Ti$_2$MoCu intermetallic in #123; DFT-r2SCAN; first-step gravimetric H$_2$ capacity: 0.79 %
BaCuSn$_2$ intermetallic in #63, (110) slab; DFT-r2SCAN; surface energy per unit area: 0.60 J m⁻²
aluminum titanium oxide (Al$_2$Ti$_7$O$_{15}$) in #12, (001) slab; DFT-r2SCAN; surface energy per unit area: 1.02 J m⁻²
rock-salt MgS; AFQMC on cohesion (against r²SCAN+rVV10); AFQMC correction to E$_{coh}$: -0.13 eV/atom
As$_2$O$_3$ in #4; DFT-HSE06; calculated band gap: 4.31 eV; vs expt.: As2O3 (monoclinic, P21/c): band gap 4.0 eV
Cu2Al2Se3S in C2; DFT-HSE06; calculated band gap: 2.47 eV
thallium aluminum fluoride (Tl$_3$AlF$_6$) in #148; DFT-r2SCAN; magnetic moment: 0.00 μ_B/atom
Ru$_3$PdGa$_4$ intermetallic in #123, (104) slab; DFT-r2SCAN; work function Φ: 4.77 eV
mercury telluride (HgTe) in #216; DFT-HSE06; calculated band gap: 0.00 eV; vs expt.: band gap 0.0 eV (300 K)
chalcopyrite CuGaTe$_2$, without spin polarization; r²SCAN+rVV10; calculated density: 6.00 g/cm3; cohesive energy (E$_{coh}$): 3.36 eV/atom; vs expt.: CuGaTe2 (I-42d): cohesive energy 3.239 eV per atom (heat of atomization); CuGaTe2 (chalcopyrite, I-42d): density 5.99 g/cm³
Fe$_2$TcAl intermetallic in #225; DFT-r2SCAN; calculated density: 7.60 g/cm3; decomposition energy (negative if stable): 164 meV/atom; cohesive energy (E$_{coh}$): 4.90 eV/atom; total DOS at the Fermi energy: 0.57 per eV per atom
AsTe in #225; the relaxation of a second structure type (r²SCAN); calculated density-functional electronic gap in the B3 (zinc blende) structure: 0.00 eV
InAl2N3 in Cmc21, (150) surface; DFT-r2SCAN; surface energy per unit area: 1.97 J m⁻²
cubic PbZrO3 in Pm-3m; DFT-HSE06; volume per atom: 14.3 Å³/atom; vs expt.: PbZrO3 (Pbam): volume 14.27 Å³/atom (100 K, diffraction)
tetragonal SrCuO$_2$; DFT-r2SCAN; calculated band gap: 0.10 eV; vs expt.: SrCuO2 (phase not stated): optical gap 1.8 eV
wurtzite-derived Mg$_2$SbN$_3$ in #36; diffusion Monte Carlo on cohesion (with LDA's fixed nodes, against r²SCAN); ΔE$_{coh}$ (DMC − DFT): 0.05 eV/atom
niobium gallium germanide (NbGaGe) in #43; DFT-r2SCAN; ΔE$_f$: -0.34 eV/atom
(331)-oriented half-Heusler MgCuBi surface; DFT-r2SCAN; surface energy per unit area: 0.75 J m⁻²
AlSiCN in #156; DFT-r2SCAN; ΔE$_f$: -0.93 eV/atom
byströmite (MgSb$_2$O$_6$); DD-RSH-CAM with spin-orbit coupling; calculated band gap: 4.76 eV; vs expt.: band gap 4.05 eV (powder, UV-vis diffuse reflectance)
vanadium cobalt boride (V$_3$Co$_{20}$B$_6$) in #225; r²SCAN+DMFT at 600 K with a fixed double counting; proportion of states on the magnetic ions at the poorer edge of the DMFT band gap, defined as 0 if the gap is absent or set by a broad band: 0.00 %; average long-lived magnetic moment of the Co atoms from DMFT: 0.31 Bohr magnetons
Ti$_5$TaOs$_4$ intermetallic in #166, (10$\bar{1}$1) slab; DFT-r2SCAN; work function Φ: 4.01 eV
ThBN in #63; DFT-r2SCAN; bulk modulus K: 197 GPa
barium silver phosphide (BaAgP) in #194; r²SCAN+rVV10; magnetic moment: 0.00 μ_B/atom
Sr5Nb4O15 in P-3c1; DFT-HSE06; calculated band gap: 4.47 eV; vs expt.: optical gap 4.04 eV (at an unstated temperature, from the onset of diffuse reflectance, on a powder)
MgFe4Al in F-43m; DFT-r2SCAN; bulk modulus K: 111 GPa
rock-salt CaPo; DFT-r2SCAN; relative total energy of the zincblende (ZB) structure: 271 meV/atom
CoBe in Pm-3m; DFT-r2SCAN; volume per atom: 8.5 Å³/atom; vs expt.: volume 8.85 Å³/atom (diffraction)
(102)-oriented SrZnAsF surface in #129; r²SCAN+rVV10; surface energy per unit area: 0.69 J m⁻²
sodium magnesium chloride (Na$_2$MgCl$_4$) in #55; DFT-HSE06; calculated smallest direct gap: 6.48 eV
TbPtGe2 in Immm, (103) surface; DFT-r2SCAN; surface energy per unit area: 1.06 J m⁻²
NiPtF6 in R-3, couplings: orders, transition: Curie, tesla: 5; r²SCAN+U fit to orders, Monte Carlo; Curie temperature from exchange parameters fitted to energies of magnetic configurations: 11 K; vs expt.: Curie temperature 8 K